First-principles data

Compound	Symmetry	Case	Functional	V/N [Å³ per atom]	measured
V6MoRu	P4/mmm	-	SevenNet-0 (machine-learned potential)	13.7	-
NiGeSe2	P4/nmm	-	rev-vdW-DF2	21.0	-
RuAl2	I4/mmm	+1% strain applied along the [001] axis	MACE-MPA-0 (machine-learned potential)	13.8	-
V2CTe	P6_3/mmc	-	DFT (r2SCAN)	13.8	-
Y2SnN	P6_3/mmc	-	DFT (r2SCAN)	20.8	-
GaAlPSb	P-4m2	-	WC	24.4	-
plutonium(III) oxysulfide (Pu2O2S)	P-3m1	+1.6% strain applied along the [0001] axis	hybrid DFT (HSE06)	18.3	unstrained Pu2O2S (P-3m1): volume = 18.13 Å³/atom (diffraction)
lithium bismuthate (LiBiO3)	R3c	-	DFT (r2SCAN)	11.7	-